Calculations on ZrRhP in Pnma, no. 62 with DFT-PBEsol yield an average volume per atom of 14.9 Å3/atom.

Calculations on a (111) slab of CaDyNi$_{4}$ in F$\bar{4}$3m, no. 216 with RPBE yield a RPBE ΔE$_{ads}$(*N) of -0.91 eV.

Calculations on interstitial H in TlLaTe2 in R-3m with the study of a defect (r2SCAN+rVV10, against HSE06's band edges) yield a defect formation energy for a midgap Fermi level, minimized over the allowed atomic chemical potentials of 0.99 eV.

With DFT-r2SCAN, we obtain for ThCu2P2 in P-3m1 an average volume per atom of 18.1 Å3/atom. Measurements on ThCu2P2 (P-3m1) find a volume of 18.18 Å³/atom (diffraction).

Calculations on ZnO with 10^18.3 lithium dopant atoms per cubic centimetre, synthesized at 700 °C with the anion share set to 0 with VASP (PBEsol) yield a Fermi energy ε$_{F}$ at a temperature of 300 K of 0.645 eV, an acceptor ionization energy of 0.234 eV, a log₁₀(compensating charge density/cm⁻³) of 18.3, a log₁₀ solid solubility (cm⁻³) of 20.19 and a chemical potential excess over saturation of -0.744 eV.

With r2SCAN+rVV10, we obtain for a (111) slab of Ra$_{2}$PdAg in Fm$\bar{3}$m, no. 225 a work function of 2.40 eV.

Calculations on NaLuO$_{2}$ in P6$_{3}$mc, no. 186 with DFT-r2SCAN yield an ionisation energy of a hydrogen-like donor of 43.51 meV, an effective Bohr radius of a hydrogenic donor of 12.4 Å and a static permittivity ε$_{s}$ in the screened Coulomb potential of a point charge of 13.3.

With DFT-r2SCAN, we obtain for orthorhombic SrZrO$_{3}$ in Pnma, no. 62 an average volume per atom of 13.9 Å3/atom. Experiment gives it a volume of 13.79 Å³/atom (diffraction).

With DFT-r2SCAN, we obtain for glaserite K$_{3}$Na(SO$_{4}$)$_{2}$ a crystal density of 2.73 g/cm^3, a ΔE vs. competing phases of -4 meV/atom and an atomisation energy per atom of 4.34 eV/atom. When K3Na(SO4)2 (P-3m1) is measured, the density is 2.697 g/cm³ (glaserite).

With r2SCAN+rVV10, we obtain for NbS$_{2}$Br$_{2}$ in P$\bar{1}$, no. 2 a crystal density of 4.30 g/cm^3, a ΔE vs. competing phases of -52 meV/atom and an atomisation energy per atom of 4.19 eV/atom.

Calculations on Zr$_{3}$Mn$_{3}$BeAs$_{2}$ in P$\bar{6}$2m, no. 189 with DFT-r2SCAN yield a maximum on-site magnetic moment of 3.22 μ_B, a net magnetization of 0.61 T, a magnitude of the spin polarization at the Fermi level of 42 % and a ferromagnetic stabilization energy relative to the lowest competing magnetic order of 97.2 meV per magnetic atom.

Calculations on KVO$_{2}$(OH)$_{2}$ in P2$_{1}$, no. 4 with DFT-HSE06 yield a calculated minimum direct band gap of 5.32 eV.

Calculations on the (101) surface of CaFe2Si2 in I4/mmm with RPBE yield a dissociation barrier of adsorbed N$_{2}$ (RPBE) of 1.87 eV, a DFT-RPBE N$_{2}$ dissociation barrier starting from the gas-phase molecule of 1.33 eV, a RPBE dissociative adsorption energy of N$_{2}$ (adjacent fragments) of -0.72 eV, a transition-state energy E$_{TS}$ for dissociative adsorption of N$_{2}$ with the RPBE functional of 1.33 eV and an adsorption energy of intact N$_{2}$ (RPBE) of -0.54 eV.

Calculations on a (21$\bar{3}$2) slab of BaAu$_{5}$ in P6/mmm, no. 191 with DFT-r2SCAN yield an E$_{surf}$ of 0.76 J/m².

Calculations on InO(OH) in Pmn2$_{1}$, no. 31 with DFT-r2SCAN yield a crystal density of 6.11 g/cm^3, a ΔE vs. competing phases of -3 meV/atom and an atomisation energy per atom of 4.18 eV/atom. As measured, InO(OH) (Pmn21) has a density of 6.25 g/cm³ (X-ray density).

With r2SCAN+U, we obtain for NaNbMoO$_{6}$ in Ima2, no. 46 a crystal density of 3.64 g/cm^3 and a ΔE vs. competing phases of 53 meV/atom.